Calculated properties

compound & symmetry & system & theory & volume [A^3/atom] & experiment \\
\hline
cubic cesium cadmium zinc chloride Cs$_{2}$CdZnCl$_{6}$ & Fm-3m, no. 225 & - & r2SCAN+rVV10 & 26.4 & - \\
CaSiF6 & Fm-3m & - & r2SCAN meta-GGA & 15.2 & - \\
monoclinic Sb$_{2}$S$_{3}$ & P2$_{1}$/m, no. 11 & - & r2SCAN+rVV10 & 26.1 & Sb2S3 (Pnma): volume = 24.25 Å³/atom (diffraction) \\
monoclinic thallium indium arsenide Tl$_{4}$InAs$_{3}$ & Pc, no. 7 & - & r2SCAN+rVV10 & 28.9 & - \\
monoclinic N$_{2}$S$_{3}$O$_{2}$ & C2/c, no. 15 & - & r2SCAN+D4 & 17.1 & - \\
Cs2SrCaH6 & Fm-3m & - & r2SCAN meta-GGA & 21.1 & - \\
NaSc(CO3)2 & R-3 & - & HSE06 hybrid DFT & 11.3 & - \\
monoclinic lithium manganese gallium telluride Li$_{2}$Mn$_{2}$GaTe$_{5}$ & C2/m, no. 12 & - & r2SCAN meta-GGA & 30.4 & - \\
LiSiON & Iba2 & - & r2SCAN meta-GGA & 9.9 & - \\
triclinic iron tin telluride FeSnTe$_{2}$ & P-1, no. 2 & - & DFT (PBE) & 31.8 & - \\
double perovskite CdBa$_{2}$TeO$_{6}$ & - & - & DFT (PBE) & 15.2 & - \\
monoclinic Mg$_{5}$Li$_{2}$B$_{4}$N$_{8}$ & C2, no. 5 & - & r2SCAN meta-GGA & 13.5 & - \\
monoclinic tantalum vanadium nitride Ta$_{4}$V$_{2}$N$_{3}$ & C2/m, no. 12 & - & r2SCAN meta-GGA & 12.4 & - \\
inverse spinel Mg2SnO4 & Imma & - & r2SCAN meta-GGA & 11.5 & - \\
monoclinic actinium manganese palladium oxide Ac$_{2}$MnPdO$_{6}$ & P2$_{1}$/c, no. 14 & - & r2SCAN+U & 13.1 & - \\
rhombohedral Li$_{2}$CdPb intermetallic & R-3m, no. 166 & - & r2SCAN meta-GGA & 19.9 & Li2CdPb (F-43m): volume = 19.97 Å³/atom (diffraction) \\
lanthanum orthoferrite (FeLaO$_{3}$) & - & - & DFT (PBE) & 12.4 & volume = 12.11 Å³/atom (diffraction) \\
TlLuMg2O5 & P63/mmc & - & r2SCAN meta-GGA & 13.7 & - \\
monoclinic niobium molybdenum oxide NbMo$_{2}$O$_{8}$ & Cm, no. 8 & - & r2SCAN+U & 13.9 & - \\
monoclinic rubidium platinum phosphide RbPt$_{4}$P & C2/m, no. 12 & no spin & r2SCAN meta-GGA & 21.2 & - \\
monoclinic LiBS$_{2}$O$_{8}$ & C2, no. 5 & - & DFT (PBE) & 12.3 & - \\
hexagonal lithium strontium arsenide LiSrAs & P6$_{3}$/mmc, no. 194 & - & DFT (PBE) & 24.0 & LiSrAs (Pnma): volume = 23.13 Å³/atom (295 K, diffraction) \\
monoclinic CoBiAsO$_{6}$ & C2, no. 5 & - & r2SCAN meta-GGA & 11.5 & - \\
VSb2O6(OH) & P-1 & - & r2SCAN+U & 11.1 & - \\
orthorhombic Nb$_{3}$RbO$_{2}$N$_{4}$ & Immm, no. 71 & - & r2SCAN meta-GGA & 15.5 & - \\
monoclinic nickel oxide Ni$_{5}$O$_{6}$ & C2/m, no. 12 & - & r2SCAN meta-GGA & 9.5 & - \\
rhombohedral Zr$_{2}$Pd$_{3}$CuIn$_{2}$ intermetallic & R3m, no. 160 & - & r2SCAN meta-GGA & 17.5 & - \\
tetragonal lead fluoride PbF$_{2}$ & P4$_{1}$2$_{1}$2, no. 92 & - & DFT (PBE) & 20.3 & PbF2 (Fm-3m): volume = 18.02 Å³/atom (diffraction) \\
monoclinic CuBa$_{2}$O$_{2}$I$_{2}$ & C2/m, no. 12 & - & r2SCAN+rVV10 & 29.4 & - \\
C15 LuFe2 & Fd-3m & - & DFT (PBE) & 15.2 & - \\
rhombohedral nickel manganese osmium oxide Ni$_{2}$MnOsO$_{6}$ & R3, no. 146 & - & r2SCAN+U & 10.2 & - \\
tetragonal CrLiGeO$_{4}$ & P-4m2, no. 115 & - & r2SCAN+U & 9.9 & - \\